formula	space group	system	theory	remark	result	lab value
Nb2WVO8	Pmmm	-	PBEsol	-	volume 11 Å³/atom	-
Ga2B2N3As	Pmm2	8 GPa	rev-vdW-DF2	-	lattice constant a 3.056 Å; lattice constant b 5.879 Å; lattice constant c 5.361 Å; density 4.793 g/cm³; mean distance to the nearest neighbour 1.703 Å; shortest distance from N to its first shell of neighbours 1.472 Å	-
L12 NbZn3	-	-	r2SCAN+rVV10	-	volume 15 Å³/atom	volume 15.22 Å³/atom (diffraction)
CsSnClI2	Pmmm	-1.5% strain along the [010] axis, no transverse cell relaxation	LAK	-	mean electron mass 0.87 m_e	-
CoFe	Cm	+2.4% uniaxial strain along [100]	PBEsol	-	density of states within about 0.2 eV of the Fermi level 0.810 states/eV per atom; spin polarisation near the Fermi level -61.47 %; largest spin moment on one atom 2.597 μB; energy relative to the unstrained cell 3.535 meV/atom; uniaxial stress, positive in tension 4.461 GPa	unstrained CoFe (Pm-3m): ordered moment 2.9 μB (for Fe)
lithium osmate	R-3c	+1.5% equibiaxial strain in (0001)	PET-OMAD-S (machine-learned potential)	-	volume 10 Å³/atom	-
zinc-blende cadmium(II) telluride	-	-	r2SCAN+D4	-	shear modulus (Hill average) 13.93 GPa; Young's modulus (Hill average) 37.62 GPa; elastic constant C11 52.80 GPa; elastic constant C12 36.35 GPa; elastic constant C44 19.83 GPa	shear modulus 13.9 GPa (polycrystal), Young's modulus 36.5 GPa (polycrystal, 298 K, hot-pressed Irtran), C11 53.6 GPa (300 K), C12 36.8 GPa (298 K), C44 19.9 GPa (cubic, single crystal)
Sn3SiC4	P-43m	-0.75% equibiaxial strain in (001)	PBEsol	-	density 6.315 g/cm³; mean distance to the nearest neighbour 2.012 Å; shortest distance from Si to its first shell of neighbours 1.922 Å; longest distance from Si to its first shell of neighbours 1.922 Å; strain normal to the (001) plane 0.664 %	-
TiTaC2	R3m	-	LDA	-	energy of formation -0.1 eV/atom	-
LaPtInSi2	Pmm2	under uniaxial strain of +2% in the [100] direction	LDA	-	density of states at the Fermi level 0.372 states/eV per atom	-
K2ReF4Cl2	P4/mmm	-	PBE	-	calculated band gap 0.0 eV	-
Mg2GeSiO6	R3	+1% equibiaxial strain in (0001)	SevenNet-0 (machine-learned potential)	-	energy relative to the unstrained cell 2.682 meV/atom; mean in-plane stress, positive in tension 4.402 GPa	-
NaSr4Fe10As10	I4/m	-	PBE	-	volume 18 Å³/atom	-
CsAu4Se3	P4/mmm	-	LDA	-	density of states at the Fermi level 0.376 states/eV per atom	-
Mg4CI4	I4/mmm	-	LDA	-	mean electron mass 0.09 m_e	-
Fe4Pt3Pd	Cmmm	-	RPBE	-	density of states within about 0.2 eV of the Fermi level 0.656 states/eV per atom; spin polarisation near the Fermi level -46.43 %; largest spin moment on one atom 2.952 μB	-
TaNi3Cu3Ga	Pmmm	8 GPa	PBEsol	-	lattice constant a 3.637 Å; lattice constant b 3.799 Å; density 11.09 g/cm³; mean distance to the nearest neighbour 2.455 Å; shortest distance from Ta to its first shell of neighbours 2.497 Å; longest distance from Ta to its first shell of neighbours 2.630 Å	-
Cd5HgSTe5	Cm	-	PET-OMat-S (machine-learned potential)	-	energy of formation -0.4 eV/atom	-
GaAlSb2	P3m1	ε_biax = -1.5% in the (10-10) plane, all other strains zero	PET-OMAD-S (machine-learned potential)	without LO-TO splitting	top optical phonon 337 cm-1	-
Zr2FeSe2S2	Cm	-1% biaxial strain in the (001) plane	PBE	-	longest distance from Fe to its first shell of neighbours 2.453 Å; strain normal to the (001) plane 0.812 %	-
Ba3HfPb2O9	P4/mmm	-	PBE	-	energy of formation -2.2 eV/atom	-
Ti4InAlC2	P-6m2	+1.5% equibiaxial strain in (0001)	PBEsol	-	density of states within about 0.2 eV of the Fermi level 0.319 states/eV per atom; energy relative to the unstrained cell 6.690 meV/atom; mean in-plane stress, positive in tension 5.008 GPa	-
AlCrO3	R3c	-	HSE06	-	calculated band gap 4.6 eV	-
Hf2N2ClBr	-	2D sheet	PBE	doubtful	ionization energy 6.3 eV	-